First-principles data

In₃Ga₄Sb₂As₅ (space group #160) / PBEsol / average volume per atom: 26.8 Å3/atom
PbBi₅ (space group #189), under 6 GPa / PBEsol / average volume per atom: 27.6 Å3/atom
B2 MgAg, fixed MgMn cell / LDA / DOS within ~0.4 eV of E_F: 0.257 states/eV per atom
NbSiC₂ (space group #156) / optB88-vdW / DOS within ~0.2 eV of E_F: 0.250 states/eV per atom
Cu2CdSiSe4 (space group I-4), +1.5% uniaxial strain along [001] / PBEsol / reciprocal of the direction-averaged inverse hole effective mass: 0.154 m₀ / strain energy: 0.639 meV per atom / applied uniaxial stress (σ > 0 for tension): 0.654 GPa
ZnSiCl6 (space group P3) / r2SCAN / calculated density: 2.878 g/cm3 / nearest-neighbor distance averaged over all atoms: 2.203 angstrom / a: 6.066 angstrom / unit cell dimension c: 16.63 angstrom
CdHgI4 (space group P-4m2), -1.5% biaxial strain in the (001) plane / PBE+D3 / strain energy: 1.369 meV per atom / avg. in-plane stress (+ = tension): -0.351 GPa
lithium hexachloroniobate (space group #148), uniaxial strain ε = -1.6% along [0001] / vdW-DF / strain energy: 0.672 meV per atom / applied uniaxial stress (σ > 0 for tension): -0.555 GPa
HfZr2N3 (space group P-3m1) / optB88-vdW / average volume per atom: 12.0 Å3/atom
BaNi2N2O8 (space group R-3) / PBEsol / total magnetic moment per atom: 0.00 Bohr magnetons per atom
RbLi₂BaSe₄ (space group #107) / r2SCAN (remark: doubtful) / DOS within ~0.2 eV of E_F: 0.233 states/eV per atom
MoSSe, two-dimensional (2D) nanosheet, biaxial strain ε_∥ = -2% / PBE / strain energy: 12.02 meV per atom / average in-plane stress σ_2D (+ tensile, − compressive): -3.277 N/m
ordered GaP₀.₃₇₅As₀.₆₂₅ (space group #38) / LDA / reciprocal of the direction-averaged inverse hole effective mass: 0.131 m₀
B1 zirconium carbide / SevenNet-l3i5 (machine-learned potential) / average volume per atom: 13.2 Å3/atom [observed: volume = 12.98 Å³/atom (298 K, diffraction)]
palladium metaarsenate (space group #162) / PBE (remark: without LO-TO splitting) / highest optical phonon frequency at Γ: 642 cm-1
KCuH₂O₂ (space group #6) / SevenNet-0 (machine-learned potential) / G_H: 4.00 GPa / Hill Young's modulus E_H: 11.33 GPa
V₂WTa₂C₅ (space group #166) / MACE-MPA-0 (machine-learned potential) / G_H: 169.2 GPa / Hill Young's modulus E_H: 436.5 GPa / elastic tensor component C11: 563.8 GPa / elastic tensor component C12: 206.6 GPa / elastic tensor component C13: 266.2 GPa / elastic tensor component C33: 504.7 GPa
ordered ZnSe₀.₅Te₀.₅ (space group #156), (0001)-plane biaxial strain: +1% / PBEsol / average volume per atom: 25.4 Å3/atom
SrPbTi2O6 (space group P4/mmm), -3% biaxial strain in the (001) plane / vdW-DF-cx / calculated E_g (direct): 1.940 eV
Li4CoF7 (space group F-43m), +1.5% biaxial strain in the (001) plane, other dimensions held / PET-OMat-S (machine-learned potential) / strain energy: 1.913 meV per atom / avg. in-plane stress (+ = tension): 1.549 GPa
AgIn (space group #187) / PBEsol / average volume per atom: 19.9 Å3/atom
ordered Al₀.₇₅In₀.₂₅ (space group #139), (001)-plane biaxial strain: -2% / PBEsol (remark: doubtful: the k-mesh, or the interpolation on it, may be too coarse) / average volume per atom: 18.5 Å3/atom
CsCu₂Br₃ (space group #63), uniaxial strain ε = +0.5% along [010] / PBE+D3(BJ) / reciprocal of the direction-averaged inverse hole effective mass: 1.960 m₀
Ba₂SrTi₃O₉ (space group #8), (001)-plane biaxial strain: +0.5% / rigid-ion Morse (force field) (remark: doubtful) / strain energy: 0.735 meV per atom / avg. in-plane stress (+ = tension): 1.864 GPa